r2SCAN meta-GGA predicts that RbC9 (space group C2/m) has a volume of 13.5 Å³ per atom.

r2SCAN meta-GGA gives Ga4Ti7O20 (space group C2/m) a volume of 10.7 Å³ per atom.

r2SCAN meta-GGA predicts that Ta3Re3Co2B (space group P-62m) has a volume of 13.7 Å³ per atom.

r2SCAN+rVV10 predicts that Sr4Cd4SbAs3F4 (space group P4mm) has a volume of 21.4 Å³ per atom.

r2SCAN meta-GGA predicts that Zr3Al (space group Pm-3m) has a volume of 21.0 Å³ per atom. Experiment gives it a volume of 21.18 Å³/atom (diffraction).

r2SCAN meta-GGA predicts that calcium orthostannate (space group Pbam) has a volume of 13.0 Å³ per atom. Experimentally, it has a volume of 13.02 Å³/atom (diffraction).

r2SCAN meta-GGA predicts that HoZrPt (space group P-62m) has a volume of 22.5 Å³ per atom.

DFT (PBEsol) gives D011 nickel trialuminide a volume of 14.3 Å³ per atom.

r2SCAN+rVV10 predicts that diboron tetrafluoride (space group P2_1/c) has a volume of 12.4 Å³ per atom. In experiments on B2F4 (P21/c), the volume is 14.07 Å³/atom (diffraction).

r2SCAN meta-GGA gives V4N (space group P3_121) a volume of 11.8 Å³ per atom.

r2SCAN meta-GGA predicts that WNiP (space group P-62m) has a volume of 12.2 Å³ per atom.

r2SCAN meta-GGA predicts that Ca4Ag4Bi2O9 (space group P-3) (spin-paired calculation) has a volume of 15.0 Å³ per atom.

r2SCAN meta-GGA gives ZnCr4Se3S (space group P-31m) a volume of 18.1 Å³ per atom.

r2SCAN meta-GGA gives Fe11Co7Al2 (space group P4/mmm) a volume of 11.5 Å³ per atom.

r2SCAN meta-GGA predicts that Ca8TeS7 (space group Fm-3m) has a volume of 24.3 Å³ per atom.

r2SCAN+rVV10 gives In2BrCl (space group Amm2) a volume of 29.7 Å³ per atom.

r2SCAN meta-GGA predicts that Zr3Re3OsBe2 (space group P4_322) has a volume of 15.9 Å³ per atom.

r2SCAN meta-GGA gives D022 TiAl3 (space group I4/mmm) a volume of 15.7 Å³ per atom.

r2SCAN meta-GGA gives Ta2FeCoSb2 (space group P-4m2) a volume of 17.3 Å³ per atom.

r2SCAN meta-GGA predicts that NH4NaLi2Lu3Be2F17 (space group P31c) has a volume of 10.8 Å³ per atom.

r2SCAN meta-GGA predicts that MnTi3N4 (space group R-3m) has a volume of 9.7 Å³ per atom.

r2SCAN meta-GGA gives BeGa2SiAs4 (space group I-4) a volume of 20.7 Å³ per atom.

r2SCAN meta-GGA predicts that Zr6Al2O (space group Fm-3m) has a volume of 19.2 Å³ per atom.

r2SCAN meta-GGA predicts that V5B6 (space group Pmma) has a volume of 8.6 Å³ per atom.